First-principles data

compound, space group, system, functional, remark, result, lab value
ordered Hf0.5Zr0.5Se2, No. 11, "freestanding sheet, 2L", HSE03, -, ionization potential 5.85 eV, -
Zn6S4SeTe, P3m1, "neutral Zn vacancy (site 3 of 6), 36-atom cell, from the pure elements", PBE+D3(BJ), doubtful: it includes the strain energy of another functional's geometry, defect formation energy 2.71 eV, -
beta-Ga2O3(100) slab, -, 6.0 Å thick, PBE, -, electron affinity 4.80 eV, "electron affinity = 4 eV (single crystal, (100) face, photoemission spectroscopy)"
BiSb3Se3Te3, No. 8, "neutral vacancy on the Se sublattice (next to 3 Sb), 30-atom host supercell", PBE0@PBE, -, calculated widest gap near the Fermi level 0.968 eV; calculated gap between filled and empty levels 0.968 eV, -
WMoC(010) slab, No. 33, 12.2 Å thick, PBEsol, -, density of states within about 0.2 eV of the Fermi level 0.588 states/eV per atom, -
Ba3LaAs2, No. 71, -, PBEsol, -, volume 33.5 Å³ per atom, -
PbSe, No. 63, "freestanding sheet, 1-layer-thick film", optB88-vdW, -, cleavage energy 0.45 J/m², -
Co3NiCu, No. 44, -, PET-OMat-S (machine-learned potential), without LO-TO splitting, top optical phonon 260 cm⁻¹, -
RuCo5, P2/m, -, PBE, -, net moment 1.47 μB per atom, -
ordered InP0.8As0.2, No. 160, -, GFN1-xTB (tight binding), -, elastic constant C44 19.62 GPa; Poisson's ratio (Hill average) 0.343; Vickers hardness (empirical estimate) 3.419 GPa, -
Mn3O4, No. 141, -, r²SCAN, not the ground state, largest spin moment on one atom 4.427 μB, "ordered moment = 3.64 μB (hausmannite, for Mn, 4.7 K, octahedral B site)"
NaInSi2O6, No. 15, -, PBE, -, mean distance from In to its 6 nearest neighbours 2.182 Å, -